Simulation summary

PBEsol predicts that BaIn [Pm-3m] has a calculated band gap of 0.00 eV.
TASK gives InGa3Se4 [R3m] a calculated smallest direct gap of 1.838 eV.
r2SCAN+rVV10 predicts that ScCoBC [Pm] (Pm chemical order, 100% hetero-pairs) has a formation energy of -0.39 eV/atom.
HISS predicts that V2SSe3 [Pmm2] (lattice fixed to that of Mo2SSe3) has a largest spin moment on one atom of 1.681 μB.
HSE06 predicts that chalcostibite CuSbS2 [Pnma] (-2.4% uniaxial strain along [010]) has a lattice constant a of 6.074 Å, a lattice constant b of 3.711 Å, a lattice constant c of 14.71 Å, a density of 4.998 g/cm³, a mean distance to the nearest neighbour of 2.345 Å and a shortest distance from Sb to its first shell of neighbours of 2.428 Å. Measurements on CuSbS2 (Pnma) find a = 6.016, b = 3.797, c = 14.499 Å (powder XRD, on the paper's own axes). Measurements on unstrained CuSbS2 (chalcostibite, Pnma) find a density of 4.95 g/cm³.
PBEsol gives Re3Al5 [Cmmm] (on the lattice of Mn3Al5) a mean distance to the nearest neighbour of 2.579 Å and a mean distance from the Re site to its 12 nearest neighbours of 2.677 Å.
LDA predicts that TaIr [Pm-3m] has a calculated band gap of 0.00 eV.
HSE06 gives Mn2Hg3Se2Te3 [C2/m] a magnetic moment of 0.66 μB/atom.